{"compound": "B2 CuSc", "method": "DFT (r2SCAN)", "mean density of states in a window of roughly ±0.2 eV centred on EF [states/eV per atom]": 0.630, "⟨vF⟩ [10⁵ m/s]": 5.387}
{"compound": "cubic barium fluoride", "space_group": "Fm-3m", "experiment": "density 4.89 g/cm³ (undoped), a = 6.2 Å (cF12)", "method": "DFT-PBEsol", "theoretical density [g/cc]": 4.938, "mean distance to the closest neighbouring atom [Å]": 2.675, "cell parameter a [Å]": 6.178, "average distance from the Ba site to its 8 nearest neighbors [Å]": 2.675}
{"compound": "wurtzite indium(III) arsenide", "space_group": "P6_3mc", "experiment": "InAs (F-43m): shear modulus 28 GPa, Young's modulus 76 GPa (polycrystal)", "method": "PBE+D3(BJ)", "remark": "doubtful", "VRH shear modulus G [GPa]": 23.18, "aggregate Young's modulus Y (VRH) [GPa]": 60.81, "stiffness matrix element C11 [GPa]": 86.41, "stiffness matrix element C12 [GPa]": 43.76, "stiffness matrix element C13 [GPa]": 29.40, "stiffness matrix element C33 [GPa]": 105.8}
{"compound": "AgHf2", "space_group": "Cmcm", "method": "MS2", "mean density of states in a window of roughly ±0.4 eV centred on EF [states/eV per atom]": 1.015}
{"compound": "dhcp aluminum", "space_group": "P6_3/mmc", "system": "+1% (0001) biaxial strain", "experiment": "unstrained Al (Fm-3m): volume 16.41 Å³/atom (diffraction)", "method": "DFT (r2SCAN)", "volume per atom [Å³/atom]": 16.2}
{"compound": "ordered Cd0.5Zn0.5Se", "space_group": "P3m1", "method": "PET-OMAD-S (machine-learned potential)", "VRH shear modulus G [GPa]": 19.70, "aggregate Young's modulus Y (VRH) [GPa]": 52.83, "stiffness matrix element C11 [GPa]": 80.06, "stiffness matrix element C12 [GPa]": 43.54, "stiffness matrix element C13 [GPa]": 37.78, "stiffness matrix element C33 [GPa]": 100.9}
{"compound": "iron(II) chloride (FeCl2)", "space_group": "C2/m", "method": "rev-vdW-DF2", "remark": "not the ground state; doubtful", "mean density of states in a window of roughly ±0.4 eV centred on EF [states/eV per atom]": 0.932}
{"compound": "diopside (calcium magnesium metasilicate)", "space_group": "C2/c", "method": "DFT (LDA)", "minimum first-shell coordination distance d_min of Ca [Å]": 2.311, "maximum first-shell bond length around calcium [Å]": 2.653}
{"compound": "KTaO3", "space_group": "Pm-3m", "system": "+0.8% biaxial strain in the (001) plane", "experiment": "unstrained KTaO3 (Pm-3m): volume 12.69 Å³/atom (298 K, diffraction)", "method": "MACE-MPA-0 (machine-learned potential)", "volume per atom [Å³/atom]": 13.3}
{"compound": "silicon dioxide (SiO2)", "space_group": "I4_1/amd", "system": "+3% (100) biaxial strain", "experiment": "unstrained SiO2 (amorphous, fused quartz fiber): density 2.2 g/cm³", "method": "DFT-PBEsol", "lattice parameter c [Å]": 8.725, "theoretical density [g/cc]": 3.681, "mean distance to the closest neighbouring atom [Å]": 1.769, "minimum first-shell coordination distance d_min of Si [Å]": 1.768, "maximum first-shell bond length around silicon [Å]": 1.841, "relative change in the (100) interplanar spacing [%]": -1.556}
{"compound": "4H-zinc sulphide", "system": "+1% (0001) biaxial strain", "experiment": "unstrained ZnS (phase not stated): electron mass 0.28 m_e (300 K)", "method": "DFT-PBE", "average electron effective mass [m_0]": 0.17}
{"compound": "cesium lead triiodide (CsPbI3)", "space_group": "I4/mcm", "system": "+3.6% axial strain along [100] at fixed cross-section", "method": "PBE+D3", "directionally averaged hole effective mass (harmonic mean) [m_0]": 0.202}
{"compound": "AlCu2Ag", "space_group": "F-43m", "system": "P = 6 GPa", "method": "DFT-PBEsol", "volume per atom [Å³/atom]": 13.0}
{"compound": "Fe3Co2", "space_group": "Fmmm", "system": "+2.25% biaxial strain in the (001) plane, other dimensions held", "method": "DFT-PBEsol", "mean distance to the closest neighbouring atom [Å]": 2.427, "minimum first-shell coordination distance d_min of Co [Å]": 2.419, "maximum first-shell bond length around cobalt [Å]": 2.469}
{"compound": "CoRuSi4", "space_group": "R-3m", "method": "vdW-DF-cx", "remark": "doubtful: it includes the strain energy of another functional's geometry", "ΔEf [eV/atom]": -0.38}
{"compound": "NbZrSiGe", "space_group": "Pmm2", "method": "MACE-MPA-0 (machine-learned potential)", "volume per atom [Å³/atom]": 17.4}